When a two-dimensional crystal of ZnI₂ is calculated with HSE06, the calculated E_gap is 3.04 eV.
When YNi₂Mg₃ [P6/mmm] is calculated with HSE03, the calculated E_gap is 0.00 eV.
When Ta₂B [I4/mcm] is calculated with r²SCAN, the calculated E_gap is 0.00 eV. In the lab, it shows a band gap of 0 eV (C16 (Al2Cu type), a metal, no gap).
We ran HSE06 on Ta₄FeIr₃ [I4/mmm] (in the Hf₄FeIr₃ lattice) and found that its calculated E_gap is 0.00 eV.
We ran r2SCAN+D3(BJ) on InOBr [Pmmn] (on the lattice of TlOBr) and found that its calculated E_gap is 2.44 eV.
We ran AM05 on Y₂Ni₄In₃ [P3̄m1] (in the Y₂Pd₄In₃ lattice) and found that its calculated E_gap is 0.00 eV.
We ran HSEsol on chalcopyrite ZnSiAs2 [I-42d] and found that its calculated E_gap is 1.73 eV. As measured, ZnSiAs2 (I-42d) has a band gap of 1.7 eV.
When NbMoCu3Al3 [Pmm2] (+1.2% uniaxial strain along [001]) is calculated with r²SCAN, the calculated E_gap is 0.00 eV.